{"compound": "Al3NAs2", "space_group": "I-4m2", "system": "at 8 GPa", "method": "HSE", "calculated band gap [eV]": 1.21}
{"compound": "ZnSiN2", "space_group": "I-42d", "system": "at 2.5 GPa", "method": "MVS", "calculated band gap [eV]": 3.88}
{"compound": "Y2In2AlN5", "space_group": "R-3m, No. 166", "method": "HSE", "calculated band gap [eV]": 2.50}
{"compound": "Mg2GeSe4", "space_group": "Fd-3m, No. 227", "system": "at 1.5 GPa", "experiment": "Mg2GeSe4 (orthorhombic, Pnma) at ambient pressure: band gap 2.02 eV (single crystal)", "method": "PBE0", "calculated band gap [eV]": 0.93}
{"compound": "Mg2Pd3Sb", "space_group": "P-3m1, No. 164", "method": "r²SCAN", "calculated band gap [eV]": 0.00}
{"compound": "sodium yttrium sulfide", "space_group": "R-3m, No. 166", "experiment": "NaYS2 (R-3m): band gap 4.01 eV (doped, band edge in photoluminescence excitation)", "method": "HSE", "calculated band gap [eV]": 3.26}
{"compound": "CoP2O6", "space_group": "P-31m", "method": "r²SCAN", "remark": "not the ground state", "calculated band gap [eV]": 1.64}
{"compound": "Ba2NF", "space_group": "R-3m", "system": "at 2 GPa", "method": "DFT-LDA", "calculated band gap [eV]": 0.64}
{"compound": "high-pressure clinoenstatite (magnesium metasilicate)", "system": "at 4 GPa", "experiment": "MgSiO3 (enstatite, Pbca) at ambient pressure: band gap 8.8 eV (300 K, normal-incidence specular reflectance)", "method": "WC", "calculated band gap [eV]": 4.90}
{"compound": "GeZr3C3Sn", "space_group": "Pmm2, No. 25", "method": "SCAN", "calculated band gap [eV]": 0.00}
{"compound": "Hf2Zr2O", "space_group": "P4/mmm, No. 123", "method": "HSE", "calculated band gap [eV]": 0.00}
{"compound": "KLiZnTe2", "space_group": "I-4m2, No. 119", "method": "HSE", "calculated band gap [eV]": 2.39}
{"compound": "KGaS3", "space_group": "Cmc21", "method": "PBE0-1/3", "calculated band gap [eV]": 2.78}
{"compound": "L21 MnCo2Sn", "system": "uniaxial [110] strain of +1.5%", "method": "DFT-LDA", "calculated band gap [eV]": 0.00}
{"compound": "Zr6Al2P", "space_group": "P-62m", "method": "r2SCAN+D3(BJ)", "calculated band gap [eV]": 0.00}
{"compound": "ZrTiCu4In2", "space_group": "P4/mmm, No. 123", "method": "HSEsol", "calculated band gap [eV]": 0.00}
{"compound": "Zr3IrAu2Zn3", "space_group": "P-62m, No. 189", "method": "HSE", "calculated band gap [eV]": 0.00}
{"compound": "Ba2Cu2CoO2S2", "space_group": "I4/mmm", "system": "at 9 GPa", "method": "HSE", "calculated band gap [eV]": 0.00}
{"compound": "TaMnCrS6", "space_group": "Cm, No. 8", "method": "PBEsol+DMFT", "calculated band gap [eV]": 0.34}
{"compound": "Hf10PbSi", "space_group": "C2/m, No. 12", "method": "DFT-LDA", "calculated band gap [eV]": 0.00}
{"compound": "CaAu2AgZn2", "space_group": "P-3m1, No. 164", "system": "under biaxial strain of -3% in the (0001) plane", "method": "r²SCAN", "calculated band gap [eV]": 0.00}
{"compound": "AgInTe2", "space_group": "P-4m2", "experiment": "AgInTe2 (chalcopyrite, I-42d): band gap 0.96 eV", "method": "HSE", "calculated band gap [eV]": 0.67}
{"compound": "Ag2MgZnAs2", "space_group": "P-4m2, No. 115", "method": "HSE12s", "calculated band gap [eV]": 0.00}
{"compound": "Na2AuCuSe2", "space_group": "C2/m, No. 12", "method": "DD-r2SCANH", "calculated band gap [eV]": 1.78}